## hexagonal Ti2Sn (P63/mmc), (10-10) in-plane biaxial strain of -2.4%
LDA results
average volume per atom: 16.7 Å³ per atom
expt.: unstrained Ti2Sn (P63/mmc): volume 17.81 Å³/atom (diffraction)

## monoclinic C4S6 (P21/c)
rVV10 results
average volume per atom: 19.1 Å³ per atom
expt.: volume 19.62 Å³/atom (293 K, diffraction)

## triclinic C10H6S2 (P-1)
rVV10 results
average volume per atom: 11.1 Å³ per atom
expt.: volume 11.80 Å³/atom (298 K, diffraction)

## hexagonal Ne (P63/mmc), at p = 8 GPa
r²SCAN+D3(BJ) results
average volume per atom: 11.3 Å³ per atom